Calculated properties

Experimentally, BaHgSnS4 (Ama2) has a band gap of 2.77 eV (powder).
Task: estimate the r2SCAN+rVV10 result for BaHgSnS₄ [#34].
Answer: calculated E_gap 2.35 eV

Q: What does r2SCAN meta-GGA give for Fe₆Ni₅Cu [#65]?
A: The μ0M is 1.79 T and the spin polarisation at the Fermi level is -47 %.